DFT results

Within r²SCAN, LiMoOsGa (F-43m) is found to have a lowest optical phonon at the zone centre (negative if imaginary) of 178.7 cm⁻¹. Within PBEsol+DMFT, As2NiPdZn2 (P-4m2) (-1.5% [100] uniaxial strain) is found to have a largest lasting moment of a d shell in the paramagnet of 0.038 μB, a largest instantaneous moment of a d shell of 0.949 μB and a mass enhancement of the quasiparticles of 1.102. Within r²SCAN+D3(BJ), 2H-tantalum disulfide (+3% [11-20] uniaxial strain) is found to have a calculated band gap of 0.00 eV. Within optPBE-vdW, MgCd3SeTe3 (Pmm2) (+2% uniaxial strain along [010]) is found to have a volume of 34.4 Å³/atom. N3OTi4 (Cmmm) was studied in GGA-PBEsol, where its electron-phonon coupling constant λ equals 0.485 and its electrons' mean free path at 300 K equals 5.096 nm. dinickel boride (C2/m) was studied in PET-OMat-S (machine-learned potential), where its volume equals 8.9 Å³/atom. When Ni2B (I4/mcm) is measured, the volume is 8.82 Å³/atom (diffraction). AsCuNa2Se4 (I-42m) was studied in GGA-PBEsol, where its lowest optical phonon at the zone centre (negative if imaginary) equals 48.43 cm⁻¹. CaGe2Ru2 (I4/mmm) was studied in GGA-PBEsol, where its volume equals 17.7 Å³/atom. Within PET-OMat-S (machine-learned potential), AgPd2Sn2 (P-3m1) is found to have a bulk modulus of 92 GPa. ordered TaSi0.5Ge1.5 (P3m1) was studied in optB88-vdW, where its volume equals 23.8 Å³/atom. rock-salt gallium antimonide was studied in PET-OMAD-S (machine-learned potential), where its volume equals 23.1 Å³/atom. Within GFN1-xTB (tight binding), CGe8Si (Imm2) (under biaxial strain of -2.4% in the (001) plane) is found to have a volume of 21.1 Å³/atom.